With PBEsol, we obtain for intermetallic Hf₃Fe₄In [R-3m] a volume per atom of 14.6 A^3/atom. With PBEsol, we obtain for nickel carbide [P6₃22] (+1.5% biaxial strain in the (10-10) plane) a volume per atom of 9.6 A^3/atom. Calculations on Ta3NbFe4Co4Ga4 [P-43m] (at 2 GPa) with PBEsol yield a volume per atom of 12.5 A^3/atom. With PET-OMat-S (machine-learned potential), we obtain for Lu₂SeSi [R-3m] a volume per atom of 23.3 A^3/atom. With HSE06, we obtain for intermetallic NbSn₂ [Fddd] a volume per atom of 22.2 A^3/atom. As measured, it has a volume of 22.12 Å³/atom (diffraction). Calculations on 1T-ZrTe2 [P-3m1] with LDA yield a volume per atom of 27.3 A^3/atom. Calculations on Mg₆SSeTe₄ [P3m1] with MACE-MPA-0 (machine-learned potential) yield a volume per atom of 31.2 A^3/atom. With MACE-MPA-0 (machine-learned potential), we obtain for intermetallic MnAg₅ [Cmmm] a volume per atom of 17.6 A^3/atom. With PBEsol, we obtain for AsGa₆P₅ [C222] (-0.8% uniaxial strain along [010]) a volume per atom of 20.4 A^3/atom. Calculations on Ca6SnSiO2 [Fm-3m] with mBEEF yield a volume per atom of 22.2 A^3/atom. With PBEsol, we obtain for UMo6S8 [R-3] (+1% biaxial strain in the (10-10) plane) a volume per atom of 17.3 A^3/atom. With r2SCAN, we obtain for the tantalum niobium tungsten carbide TaNb₂WC₄ [R-3m] (R-3m order with 20% unlike pairs) a volume per atom of 11.0 A^3/atom. With rev-vdW-DF2, we obtain for P₃S₂Se₄Zr₆ [C2/m] a volume per atom of 21.7 A^3/atom. Calculations on SSe₂Zn₃ [P3m1] with PET-OMAD-S+D3(BJ) (machine-learned potential) yield a volume per atom of 20.6 A^3/atom. With PBEsol, we obtain for HfZrPt2Pd4 [P4/mmm] a volume per atom of 15.7 A^3/atom. With HSE06+D3, we obtain for Ag4SeF2 [I4/mmm] a volume per atom of 21.3 A^3/atom. With r2SCAN, we obtain for Ba₃PSb₂ [P-62m] a volume per atom of 39.9 A^3/atom. With PET-OMAD-S (machine-learned potential), we obtain for the lanthanum sodium selenide LaNa₃Se₃ [R-3] a volume per atom of 28.7 A^3/atom. With PBEsol, we obtain for the hafnium tantalum silicide HfTa₅Si₄ [P4/m] a volume per atom of 15.7 A^3/atom. Calculations on C₁₀H₄N₄S₄ [P2₁/c] (at 4 GPa) with r2SCAN+rVV10 yield a volume per atom of 10.8 A^3/atom. Measurements on C10H4N4S4 (P21/c) at ambient pressure find a volume of 13.06 Å³/atom (291 K, diffraction). Calculations on cubic NaTaO3 [Pm-3m] with r2SCAN yield a volume per atom of 12.3 A^3/atom. As measured, NaTaO3 (Pm-3m) has a volume of 12.15 Å³/atom (diffraction). With AM05, we obtain for the chromium silver sulfide Cr₂AgS₄ [Fd-3m] (spins parallel) a volume per atom of 17.8 A^3/atom. Calculations on In2Al5As6Sb [R3m] (+1.5% uniaxial strain along [1-100]) with PET-MAD-S 1.6 (machine-learned potential) yield a volume per atom of 25.4 A^3/atom. With PBEsol, we obtain for the barium silver chromium telluride BaAgCrTe₃ [P2₁/m] (no spin) a volume per atom of 26.2 A^3/atom.